DFT results

At the DFT (r2SCAN) level, FeGa2Mn (space group I4/mmm) shows an E_form of -0.17 eV atom⁻¹. At the DFT (r2SCAN) level, Ba2GdO4 (space group I4/mmm) shows an E_form of -2.89 eV atom⁻¹. According to r²SCAN+rVV10, In4SnTe7 (space group Pc) has an E_form of -0.37 eV atom⁻¹. At the r²SCAN+rVV10 level, Ge(SeO4)2 (space group C2/c) shows an E_form of -0.81 eV atom⁻¹. According to DFT (r2SCAN), Fe7Ni (space group Im-3m) has an E_form of -0.04 eV atom⁻¹. According to r²SCAN0, CaGa4O7 (space group C2/c) has an E_form of -2.36 eV atom⁻¹. According to DFT (r2SCAN), S5SbSc6 (space group C2/m) has an E_form of -1.89 eV atom⁻¹. According to r²SCAN+rVV10, Zr5Al4 (space group P63/mcm) has an E_form of -0.45 eV atom⁻¹. Measurements on it find a formation enthalpy of -468 kJ/mol (Knudsen effusion). According to DFT (r2SCAN), Mo2Si3Ti3 (space group Amm2) has an E_form of -0.62 eV atom⁻¹. At the r²SCANh level, LuMoO4 (space group P2/c) shows an E_form of -2.90 eV atom⁻¹. According to DFT (r2SCAN), Cu9Mg2Sr (space group P6_3/mmc) has an E_form of -0.08 eV atom⁻¹. According to DFT (r2SCAN), HfW (space group Pm-3m) has an E_form of 0.24 eV atom⁻¹. According to DFT (r2SCAN), AsZr3 (space group P4_2/n) has an E_form of -0.83 eV atom⁻¹. At the DFT (r2SCAN) level, HfLa6O12 (space group R-3) shows an E_form of -3.46 eV atom⁻¹. At the DFT (r2SCAN) level, B6MgO18Sr6Zr (space group R-3) shows an E_form of -3.09 eV atom⁻¹. According to DFT (r2SCAN), Ag2GaInO4 (space group C2/m) has an E_form of -1.30 eV atom⁻¹.